r2SCAN meta-GGA run on Sn4Mn [Fmmm], neutral O interstitial, 30-atom cell, Mn-rich growth conditions (remark: doubtful: it includes the strain energy of another functional's geometry) finished: formation enthalpy = -0.5 eV
HISS run on Al5Ga3N7As [Cm], neutral Al vacancy (site 5 of 5), supercell of 32 atoms finished: density of states within about 0.4 eV of the Fermi energy = 0.159 states/eV per atom
GGA-PBEsol run on Al6Ge5 [R-3c], Ge-site Pd (4-fold site), 1/20 substitution finished: substitution energy E_sub = 0.0 eV
EV93 run on Pb2SeTe [P2/m] finished: computed smallest direct gap = 0.824 eV; vs observed: PbSe0.5Te0.5 (alloy, Fm-3m): band gap = 0.3 eV (300 K, optical gap)